Computed values

formula	space group	case	experimental value	theory	result
SbB7N8	Amm2	-	-	rev-vdW-DF2	ρ_calc 3.176 g/cm³; mean nearest-neighbour (NN) spacing 1.488 Å; a-axis length 2.582 Å; lattice parameter b 13.14 Å; unit-cell edge length c 9.541 Å; mean distance between the antimony site and the 3 closest atoms 2.004 Å
HfZr2TiO8	C222	+2% biaxial strain in the (001) plane	-	LAK	electron effective mass 1.06 m₀
RuCoNi	Cm	+2.4% biaxial strain in the (100) plane	-	DFT-PBEsol	a-axis length 10.70 Å; lattice parameter b 2.606 Å; unit-cell edge length c 5.176 Å; ρ_calc 10.35 g/cm³; mean nearest-neighbour (NN) spacing 2.498 Å; shortest Ni–neighbor distance in the first coordination shell 2.514 Å
CdI2	-	ultrathin sheet, +3% biaxial strain in its plane	-	PET-MAD-S 1.6 (machine-learned potential)	strain energy per atom 9.458 meV atom⁻¹; mean in-plane 2D stress (positive = tensile) 0.900 N/m
KLaTi2O6	Amm2	-0.5% biaxial strain in the (001) plane	-	DFT-PBEsol	wavenumber of the lowest-lying optical phonon at the Brillouin zone centre (negative if imaginary) 36.18 1/cm
Ir2CoNi5Si8	Pm	+3% biaxial strain in the (001) plane	-	DFT (r2SCAN)	calculated electronic band gap 0.00 eV
ordered MoSe1.75S0.25	-	ultrathin sheet	-	DFT-PBE	calculated minimum direct band gap 1.594 eV
Ga3AlN2AsP	Cm	+1.5% biaxial strain in the (010) plane	-	DFT (LDA)	electronic density of states near the Fermi level (within about 0.2 eV) 0.107 states/eV per atom; strain energy per atom 4.241 meV atom⁻¹; average in-plane normal stress (+ tensile, − compressive) 2.973 GPa
Sc3Mn2Sn7	Cmmm	-	-	DFT-PBE	mean atomic volume 23.4 Å^3/atom
VW2CN2	P3m1	on the lattice of NbW2CN2	-	DFT-PBEsol	bulk resistivity × MFP, c direction 13.30 10⁻¹⁶ Ω m²
Rb2V6O13	C2/m	-	-	PBE+U	magnetization M 0.29 μB per atom
ordered In0.75Ga0.25P	Amm2	+1.5% biaxial strain in the (001) plane	In0.75Ga0.25P (P63mc): band gap 1.6 eV (nanostructure, 10 K, photoluminescence assigned to band-to-band emission)	GW (G₀W₀@PBE)	calculated minimum direct band gap 1.063 eV
CsAu3O2	P-3m1	-	-	DFT-PBEsol	Debye temperature (elastic) 79.71 K
Hf2NbN2	R3m	-	-	DFT-PBE	mean atomic volume 13.4 Å^3/atom
ordered In0.75Ga0.25Se	P3m1	-0.5% uniaxial strain along [0001]	-	PBE+D3(BJ)	a-axis length 3.965 Å; unit-cell edge length c 16.52 Å; ρ_calc 5.390 g/cm³; mean nearest-neighbour (NN) spacing 2.616 Å; shortest Ga–neighbor distance in the first coordination shell 2.539 Å; longest Ga–neighbour distance in the first coordination sphere 2.625 Å
zinc-blende InSb	F-43m	+3% biaxial strain in the (001) plane, other dimensions held	-	DFT-PBEsol	strain energy per atom 16.93 meV atom⁻¹; average in-plane normal stress (+ tensile, − compressive) 2.453 GPa